ZrTiSi2, film, in (100) orientation,, about 8 Å thick (on the ordered crystal's own axes), with Ni for the outermost Ti by DFT (PBE) => electronic DOS in a window of about ±0.2 eV centered on the Fermi energy 0.548 states/eV per atom
Mg3Li2Au (space group P-3m1), (10-10) face, 4.0 Å film by SevenNet-0 (machine-learned potential) => surface energy per unit area 0.67 J/m2
Fe2SSe (space group P4mm) by rev-vdW-DF2 => cell length a 3.614 angstrom, lattice parameter c 5.205 angstrom, mass density 5.440 g/cc, mean nearest-neighbour (NN) spacing 2.194 angstrom, average layer-to-layer distance 5.205 angstrom
Ni3Sn (space group Pmmn), (100) face, 4.2 Å film by r2SCAN meta-GGA => electronic DOS in a window of about ±0.2 eV centered on the Fermi energy 1.434 states/eV per atom
rock-salt hafnium(IV) carbide, (110) face, 4.9 Å film by DFT (PBE) => electron work function 3.67 eV [lab value: HfC (Fm-3m): work function 4.63 eV]
Sb2Te3 (space group R-3m), sheet, 2 layers by r2SCAN meta-GGA => calculated lowest direct band-gap energy E_dir 0.510 eV
MnCu2 (space group P-3m1) by DFT-LDA => E_f 0.20 eV/atom
hR3-calcium disilicide, (11-20) face, 3.8 Å film by WC (remark: doubtful: it includes the strain energy of another functional's geometry) => surface energy per unit area 0.99 J/m2